DFT results

GeHfO4 (space group P-6m2) was studied in PBE (remark: doubtful: it includes the strain energy of another functional's geometry), where its formation energy equals -2.44 eV per atom.

Ni1 Pt2 Si4 Zr1 (space group Pm) (+2.4% axial strain along [001] at fixed cross-section) was studied in r²SCAN, where its density of states within about 0.2 eV of the Fermi level equals 0.503 states/eV per atom.

Ba1 Cs1 (space group C2/m) (-1% uniaxial deformation along [010]) was studied in PBEsol, where its longest distance from Cs to its first shell of neighbours equals 5.127 Å and its mean transverse strain equals 0.320 %.

Lu2CoAl8 (space group P4/mmm) was studied in LDA, where its density of states within about 0.4 eV of the Fermi level equals 0.317 states/eV per atom.

Within GFN1-xTB (tight binding), anatase TiO2 (space group I41/amd) (remark: doubtful) is found to have a mean electron effective mass of 1.04 electron masses. As measured, TiO2 (I41/amd) has an electron mass of 1 m_e (anatase, approximate).

Ga1 In1 O3 (space group R-3) (-4.5% axial strain along [11-20] at fixed cross-section) was studied in PBE, where its mean distance to the nearest neighbour equals 1.973 Å, its shortest distance from In to its first shell of neighbours equals 2.086 Å and its longest distance from In to its first shell of neighbours equals 2.308 Å.

Within PBE, hafnium nitride (space group P6_3/mmc) is found to have a density of states within about 0.2 eV of the Fermi level of 0.354 states/eV per atom and a mean Fermi velocity of 5.757 10⁵ m/s.

Within PBE+D3(BJ), calcium fluoride (space group P4/mmm) is found to have a volume of 13.6 Å³ per atom. In the lab, CaF2 (Fm-3m) shows a volume of 13.59 Å³/atom (298 K, diffraction).

A two-dimensional crystal of ordered GaTe0.5Se0.5 was studied in HSE06, where its calculated smallest direct gap equals 1.985 eV.

Within PBE+D3, ordered In0.75Ga0.25Sb (space group P-43m) is found to have a volume of 34.3 Å³ per atom.

Within r²SCAN, Bi2 Fe3 O9 Sb1 (space group C2/m) is found to have a net magnetic moment of 0.00 μB per atom.

Within MACE-MPA-0 (machine-learned potential), Ga3 N7 Sc3 Y1 (space group I4mm) is found to have a formation energy of -1.02 eV per atom.

ordered Al0.5Ga1.5O3 (space group R3) (+2% equibiaxial strain in (0001)) was studied in PBE, where its lattice constant a equals 5.095 Å, its lattice constant c equals 13.32 Å, its density equals 5.523 g/cm³, its mean distance to the nearest neighbour equals 1.948 Å, its shortest distance from Al to its first shell of neighbours equals 1.921 Å and its longest distance from Al to its first shell of neighbours equals 2.002 Å.

As2 Na1 Sn2 (space group R-3m) (+2.4% uniaxial deformation along [1-100]) was studied in PBEsol, where its density of states within about 0.2 eV of the Fermi level equals 0.277 states/eV per atom, its energy relative to the unstrained cell equals 2.155 meV/atom and its uniaxial stress, positive in tension equals 1.108 GPa.

Pd2CoNiGe2Si2 (space group Pm) was studied in PBEsol, where its formation energy equals -0.46 eV per atom.

Within PBE, Fe1 O3 Sb1 (space group R3m) (+1.5% axial strain along [0001] at fixed cross-section) is found to have a mean electron effective mass of 3.34 electron masses.

gallium dichloride (space group Pnna) was studied in PBEsol, where its lattice constant a equals 7.080 Å, its lattice constant b equals 9.462 Å, its lattice constant c equals 9.495 Å, its density equals 2.937 g/cm³ and its mean distance to the nearest neighbour equals 2.332 Å. Experiment gives it a = 7.223, b = 9.721, c = 9.542 Å (diffraction, on the paper's own axes) and a density of 2.74 g/cm³.

tantalum pentoxide (space group I4/mmm) was studied in PBEsol, where its energy relative to the Cmmm structure equals 149.8 meV/atom.

Within PET-OMat-S (machine-learned potential), spinel cadmium aluminum selenide (cell parameters taken from CdCr2Se4) is found to have a bulk modulus of 71 GPa. Experiment gives unstrained CdAl2Se4 (tetragonal, chalcopyrite type, I-4) a bulk modulus of 52.1 GPa (80 K, Birch-Murnaghan fit).

N2 V1 W1 (space group Imm2) (-3% axial strain along [100] at fixed cross-section) was studied in PBEsol, where its density of states within about 0.2 eV of the Fermi level equals 0.465 states/eV per atom, its mean Fermi velocity equals 4.444 10⁵ m/s, its energy relative to the unstrained cell equals 20.05 meV/atom and its uniaxial stress, positive in tension equals -24.12 GPa.

aluminum nitride (space group P-6m2) was studied in GW (G0W0 from PBE), where its calculated smallest direct gap equals 2.849 eV. In experiments on AlN (F-43m), the smallest direct gap is 5.93 eV (film, spectroscopic ellipsometry).

Within PBE, Ta2VN3 (space group P-6m2) is found to have a formation energy of -0.95 eV per atom.

Within LDA, ordered Mg0.75Zn0.25Se (space group P4/mmm) is found to have an elastic constant C33 of 138.3 GPa, an elastic constant C44 of 45.66 GPa, a Poisson's ratio (Hill average) of 0.235, a longitudinal speed of sound in a polycrystal of 5.274 km/s, a transverse speed of sound in a polycrystal of 3.105 km/s and an elastic Debye temperature of 382.5 K.

Within LAK, spinel cadmium gallate (space group Fd-3m) is found to have a mean electron effective mass of 0.24 electron masses.

Ag3 Co3 Ga2 (space group Pmmm) was studied in RPBE, where its density of states within about 0.2 eV of the Fermi level equals 0.761 states/eV per atom, its spin polarisation near the Fermi level equals -46.69 % and its largest spin moment on one atom equals 1.652 μB.

Within PBE, Al1 As3 Ga1 In2 N1 (space group R3m) is found to have a volume of 23.0 Å³ per atom.

Within r2SCAN+D3(BJ), ordered Sc0.5In0.25Al0.25N (space group Cm) (external pressure of 10 GPa) is found to have a mean electron effective mass of 0.53 electron masses.

Ni4AuCuSn2 (space group R-3m) was studied in PET-OMat-S (machine-learned potential), where its volume equals 14.1 Å³ per atom.

Within PBEsol, lutetium niobate (space group P-4m2) is found to have a lowest optical phonon at the zone centre (negative if imaginary) of -173.6 cm⁻¹.

NaBiSn2O6 (space group P4mm) was studied in MACE-MPA-0 (machine-learned potential), where its lowest optical phonon at the zone centre (negative if imaginary) equals -72.55 cm⁻¹.

Al3 As1 P1 Sb1 (space group Imm2) was studied in HSE06, where its calculated band gap equals 1.72 eV.

Within PBE, Co3 Fe4 Pt1 (space group P4/mmm) ((100)-plane biaxial strain: +2%, cell clamped out of plane) is found to have a calculated band gap of 0.00 eV.